crystal & symmetry & system & theory & remark & volume [A^3/atom] & lab value \\
\hline
YbMn2Ge2 & I4/mmm & +1.6% biaxial strain in the (001) plane & PBEsol & not the ground state & 16.4 & unstrained YbMn2Ge2 (I4/mmm): volume = 17.89 Å³/atom (diffraction) \\
orthorhombic Bi$_2$O$_2$S & Pnnm & at 3 gigapascals & HSE06 & doubtful: the cell's symmetry or starting geometry may have kept it from a lower structure & 17.0 & - \\
MgAl2O4 & Cmcm & +1.2% biaxial strain in the (001) plane & rigid-ion Morse (force field) & - & 8.6 & unstrained MgAl2O4 (Fd-3m): volume = 9.42 Å³/atom (diffraction) \\
tetragonal TaAs & I4$_1$md & +1% uniaxial deformation along [100] & PBEsol & - & 17.1 & - \\
monoclinic InAlGa4Sc2O12 & C2, No. 5 & +1% uniaxial strain along [100] & r2SCAN & - & 11.5 & - \\
tetragonal Zn$_4$Mn$_2$Sc & I4/mmm & - & HISS & not the ground state & 16.6 & - \\
orthorhombic Ti$_4$SrBa$_5$O$_{14}$ & Amm2 & - & CHGNet 0.3.0 (machine-learned potential) & - & 14.5 & - \\
hexagonal YbCsS$_2$ & P6$_3$/mmc & - & r2SCAN & - & 27.9 & - \\
NbSn2S2Se4 & P3m1 & -2.4% biaxial strain in the (0001) plane & r²SCAN+D3(BJ) & - & 23.0 & - \\
tetragonal CdSr$_4$S$_5$ & I4/m & - & PET-MAD-S 1.6 (machine-learned potential) & - & 26.1 & - \\
tetragonal GaAuGeSe$_4$ & I-4 & - & r2SCAN & - & 25.0 & - \\
Zn2SiO4 & I-42d & at 7.5 GPa & rigid-ion Morse (force field) & doubtful: it relaxed to a cell whose proportions differ from the given one's by over 8% & 10.7 & Zn2SiO4 (R-3) at ambient pressure: volume = 12.52 Å³/atom (diffraction) \\